DFT results

Experiment gives unstrained CsTe2O6 (R-3m) a band gap of 1.36 eV (powder, diffuse reflectance).
Q: What does r²SCAN give for CsTe2O6 (space group Fd-3m) (constrained to the CsSe2O6 lattice)?
A: The calculated band gap is 0.00 eV.

Q: What does GGA-PBEsol give for Ga3N2As (space group P3m1) (under biaxial strain of -0.5% in the (0001) plane)?
A: The density of states N(E) averaged over approximately E_F ± 0.2 eV is 0.157 states/eV per atom, the E(ε) − E(0) is 0.718 meV atom⁻¹ and the ⟨σ_∥⟩ (tension positive) is -1.114 GPa.

Q: What does GGA-PBE give for NaKNb2O6 (space group R3) (remark: doubtful: it includes the strain energy of another functional's geometry)?
A: The formation energy per atom is -2.41 eV atom⁻¹.

Q: What does GGA-PBEsol give for W2Mo2Ge3Si5 (space group Pm) (+3% strain along [010], no Poisson relaxation) (remark: doubtful: the average over energy may be far from the value at the Fermi level itself, and can even change the other way)?
A: The density of states N(E) averaged over approximately E_F ± 0.4 eV is 0.172 states/eV per atom.

Task: estimate the DFT-LDA result for W3AlC2 (space group P6_3/mmc).
Answer: density of states N(E) averaged over approximately E_F ± 0.4 eV 0.652 states/eV per atom

Task: estimate the GLLB-SC result for Sb2Se3 (space group Pnma) (+0.75% uniaxial strain along [010]).
Answer: orientationally averaged effective hole mass (harmonic average) 0.475 mₑ

Task: estimate the rev-vdW-DF2 result for Sn2Cd2SeTe3 (space group Pmm2).
Answer: cell volume per atom 28.9 Å³/atom

Q: What does GGA-PBEsol give for Mg2Zn2SeTe3 (space group Fmm2) (uniaxial [100] strain of -1%)?
A: The E(ε) − E(0) is 0.512 meV atom⁻¹ and the uniaxial stress (tension positive) is -0.519 GPa.

Task: estimate the PET-OMat-S (machine-learned potential) result for SnSi7 (space group R3) (-1.5% biaxial strain in the (11-20) plane).
Answer: E(ε) − E(0) 3.818 meV atom⁻¹ and ⟨σ_∥⟩ (tension positive) -2.144 GPa

Task: estimate the HSE result for K2Sn2AsSb (space group P3m1) (-1% uniaxial strain along [1-100]) (remark: doubtful: the step to a band edge, which was taken from another method's bands, may not hold here).
Answer: calculated band gap 0.46 eV

Task: estimate the GFN1-xTB (tight binding) result for niobium disulfide (space group P6_3/mmc).
Answer: density of states N(E) averaged over approximately E_F ± 0.2 eV 1.383 states/eV per atom

Q: What does LAK give for HfN (space group P63/mmc) (remark: doubtful)?
A: The mean magnitude of the group velocity on the Fermi surface is 5.227 10⁵ m/s.

In experiments on ZrN (Fm-3m), the volume is 11.99 Å³/atom (diffraction).
Task: estimate the r²SCAN result for rock-salt zirconium nitride (space group Fm-3m).
Answer: cell volume per atom 12.1 Å³/atom

When SrTiO3 (Pm-3m) is measured, the electron mass is 1.8 mₑ (roughly, a density-of-states mass, at light doping, below 9 K, from the electronic specific heat, on Nb-doped single crystals).
Task: estimate the GGA-PBEsol result for strontium titanate (space group Imma).
Answer: electron effective mass 0.58 mₑ

Task: estimate the GGA-PBE result for In2ZrN2S2 (space group P-6m2).
Answer: a-axis length 3.583 angstrom, lattice parameter c 11.43 angstrom, mass per unit volume 5.397 g cm⁻³, mean nearest-neighbour distance 2.424 angstrom, shortest Zr–neighbor distance in the first coordination shell 2.068 angstrom and longest Zr bond length in the first coordination shell 2.068 angstrom

When Ag2O (Pn-3m) is measured, the band gap is 1.2 eV.
Task: estimate the HSE03 result for cubic silver oxide.
Answer: calculated smallest valence-to-conduction band gap at the same k-point 0.988 eV

Task: estimate the r²SCAN+D3(BJ)-ATM result for HfNF (space group F-43m) (uniaxial [111] strain of -2.4%).
Answer: direction-averaged optical dielectric constant 5.609

Q: What does DFT-LDA give for Ge2SbGaTe5 (space group P3m1)?
A: The cell volume per atom is 26.4 Å³/atom.

Q: What does GW (G0W0@PBEsol) give for Sc2BiO4Cl (space group P4/mmm)?
A: The calculated band gap is 3.97 eV.

Q: What does PET-MAD-S 1.6 (machine-learned potential) give for PtTa4C4Sn (space group P3m1)?
A: The cell volume per atom is 15.8 Å³/atom.

Task: estimate the MACE-MPA-0 (machine-learned potential) result for Ru2PtCoSi4 (space group Pm).
Answer: modulus of rigidity (Hill average) 93.39 GPa and polycrystalline Young's modulus (Hill) 240.6 GPa

Task: estimate the PET-OMat-S (machine-learned potential) result for Hf5CN4 (space group I4/mmm) (-1.5% uniaxial strain along [110]).
Answer: E(ε) − E(0) 4.277 meV atom⁻¹ and uniaxial stress (tension positive) -7.911 GPa

Task: estimate the r²SCAN+D3(BJ)-ATM result for SnPt3SSe7 (space group Pm) (remark: doubtful: it relaxed to a cell whose proportions differ from the given one's by over 8%).
Answer: cell volume per atom 22.7 Å³/atom

Task: estimate the r²SCAN result for Hf3SiO8 (space group Immm) (under biaxial strain of -0.75% in the (100) plane).
Answer: cell volume per atom 11.1 Å³/atom